{"compound": "tetragonal ordered AgIn0.5Al0.5Se2", "space_group": "I-4", "method": "DFT-HSE06", "ΔHf [eV/atom]": -0.66}
{"compound": "tetragonal Pd4La2Si3P", "space_group": "P4mm", "method": "DFT-r2SCAN", "ΔHf [eV/atom]": -1.01}
{"compound": "tetragonal ThCrN2", "space_group": "P4/nmm", "method": "DFT-r2SCAN", "ΔHf [eV/atom]": -1.11}
{"compound": "orthorhombic ReMg3N4", "space_group": "Pmn21", "method": "DFT-r2SCAN", "ΔHf [eV/atom]": -0.77}
{"compound": "CaPb3", "space_group": "Pm-3m", "method": "DFT-r2SCAN", "ΔHf [eV/atom]": -0.41}
{"compound": "NaSbTeO6", "space_group": "P-31c", "method": "DFT-r2SCAN", "ΔHf [eV/atom]": -1.47}
{"compound": "HfTiCN", "space_group": "R3m", "method": "DFT-r2SCAN", "ΔHf [eV/atom]": -1.50}
{"compound": "monoclinic Nb2BaRb2O7", "space_group": "C2/m", "method": "DFT-r2SCAN", "ΔHf [eV/atom]": -2.86}
{"compound": "rhombohedral Sr2NCl", "space_group": "R-3m", "method": "optB86b-vdW", "ΔHf [eV/atom]": -1.66}
{"compound": "triclinic Pd2BiO4", "space_group": "P-1", "method": "DFT-r2SCAN", "ΔHf [eV/atom]": -0.86}
{"compound": "monoclinic Pd2Na2Sb", "space_group": "C2/c", "method": "DFT-r2SCAN", "ΔHf [eV/atom]": -0.41}
{"compound": "monoclinic Nb5TiC5", "space_group": "C2/m", "method": "DFT-r2SCAN", "ΔHf [eV/atom]": -0.72}
{"compound": "monoclinic InCuMg4", "space_group": "C2/c", "method": "DFT-r2SCAN", "ΔHf [eV/atom]": -0.09}
{"compound": "orthorhombic ordered GaAs0.25P0.75", "space_group": "Amm2", "method": "r²SCAN+rVV10", "ΔHf [eV/atom]": -0.49}
{"compound": "rhombohedral Cu5Ni3", "space_group": "R-3m", "method": "DFT-r2SCAN", "ΔHf [eV/atom]": 0.01}
{"compound": "rhombohedral ordered Hf0.5Ti0.5N", "space_group": "R-3m", "method": "DFT-r2SCAN", "ΔHf [eV/atom]": -1.91}
{"compound": "pyrite-type GeN2", "method": "DFT-r2SCAN", "ΔHf [eV/atom]": 0.20}
{"compound": "CuInW2O8", "space_group": "C2/c", "method": "DFT-r2SCAN", "ΔHf [eV/atom]": -2.00}
{"compound": "monoclinic V3Te4", "space_group": "C2/m", "method": "DFT-r2SCAN", "ΔHf [eV/atom]": -0.59}
{"compound": "trigonal ordered Mg0.5Zn0.5Se0.5S0.5", "space_group": "P3m1", "method": "r²SCAN+rVV10", "ΔHf [eV/atom]": -1.22}
{"compound": "Ba4Ti11O26", "space_group": "P1", "method": "r²SCANh", "ΔHf [eV/atom]": -3.40}
{"compound": "tetragonal CuTiSiAs", "space_group": "P4/nmm", "method": "DFT-PBEsol", "ΔHf [eV/atom]": -0.55}
{"compound": "monoclinic Ge2WO5", "space_group": "P21/c", "method": "DFT-r2SCAN", "ΔHf [eV/atom]": -1.74}
{"compound": "Sc6OsO12", "space_group": "R-3", "method": "DFT-r2SCAN", "ΔHf [eV/atom]": -3.28}
{"compound": "ErHSe", "space_group": "P-6m2", "method": "r²SCAN+rVV10", "ΔHf [eV/atom]": -1.70}
{"compound": "Ag2In2TeS3", "space_group": "C2", "method": "DFT-r2SCAN", "ΔHf [eV/atom]": -0.51}
{"compound": "alpha-GaAsO4", "space_group": "P3121", "experiment": "formation enthalpy = -240.6 kcal/mol (298 K)", "method": "DFT-HSE06", "ΔHf [eV/atom]": -1.58}
{"compound": "hexagonal Tl6Hg2Sb", "space_group": "P-62m", "method": "DFT-r2SCAN", "ΔHf [eV/atom]": -0.02}
{"compound": "beta-Si3N4", "experiment": "formation enthalpy = -1.226 eV/atom (powder, 298.15 K, fluorine combustion calorimetry)", "method": "DFT-r2SCAN", "ΔHf [eV/atom]": -1.28}
{"compound": "InNbO4", "space_group": "P2/c", "method": "DFT-r2SCAN", "ΔHf [eV/atom]": -2.51}
{"compound": "orthorhombic LaGeSi", "space_group": "Imma", "method": "DFT-r2SCAN", "ΔHf [eV/atom]": -0.72}
{"compound": "tetragonal InSc3S6", "space_group": "I41/amd", "method": "DFT-HSE06", "ΔHf [eV/atom]": -1.78}